Compound & Symmetry & Case & Functional & Remark & Result & measured \\
\hline
Pd$_{6}$NiAl$_{2}$(010) surface & Fmmm & 10.3 Å thick film & GGA-PBEsol & - & electronic DOS in a window of about ±0.2 eV centered on the Fermi energy 0.729 states/eV per atom & - \\
Ca$_{4}$Bi$_{6}$O$_{13}$ & Pm & potassium-on-calcium substitution, 1 out of 8 & HSE & - & theoretical max. energy gap near E$_{F}$ 1.737 eV; theoretical occupied-unoccupied gap 1.298 eV; net spin magnetisation per cell 1 μ_B; highest spin moment of any atom 0.256 μ_B & undoped Ca4Bi6O13 (Amm2): band gap = 2.82 eV (powder, diffuse reflectance) \\
ZrTa2Al4 & I4/mmm & neutral Ta vacancy, 28-atom cell, from the pure elements & GGA-PBEsol & - & E$_{form}$ 2.60 eV & - \\
MgSiO3 post-perovskite & Cmcm & Cr substituting for Mg, 1 in 12 & r2SCAN+rVV10 & - & net spin magnetisation per cell 4 μ_B; highest spin moment of any atom 3.107 μ_B & - \\
CrPt$_{4}$Ni$_{3}$ & C2/m & - & GGA-PBEsol & doubtful: it relaxed to a cell whose proportions differ from the given one's by over 8% & electronic DOS in a window of about ±0.4 eV centered on the Fermi energy 1.397 states/eV per atom; spin polarization near E$_{F}$ 4.60 %; highest spin moment of any atom 2.113 μ_B & - \\
Mg4Ta3TiN8 & R-3m & neutral Ti-on-Mg antisite (site 1 of 2), 32-atom cell, from the pure elements & AM05 & doubtful: it includes the strain energy of another functional's geometry & E$_{form}$ -1.30 eV & - \\
Bi$_{8}$S$_{9}$O$_{3}$ & P1 & - & r²SCAN & doubtful: it includes the strain energy of another functional's geometry & formation energy from the elements -0.55 eV per atom & - \\
Ag$_{4}$Si(001) surface & P$\bar{4}$2$_{1}$c & 8.6 Å thick film & HSEsol & - & electronic DOS in a window of about ±0.2 eV centered on the Fermi energy 0.245 states/eV per atom & - \\